Simulation summary

PtZnF₆ (#148) was studied in DFT-r2SCAN, where its density equals 6.324 g/cm³, its mean distance to the nearest neighbour equals 1.955 Å, its lattice constant a equals 4.970 Å, its lattice constant c equals 13.79 Å and its mean distance from the Zn site to its 6 nearest neighbours equals 2.016 Å. In the lab, it shows a density of 6.31 g/cm³ (LiSbF6 type, powder) and a = 4.98, c = 13.82 Å (diffraction).

Within DFT-r2SCAN, Hf₃Mg₂ (#166) is found to have a density of 9.021 g/cm³, a mean distance to the nearest neighbour of 2.925 Å, a lattice constant a of 4.950 Å, a lattice constant c of 15.20 Å and a mean distance from the Hf site to its 8 nearest neighbours of 3.071 Å.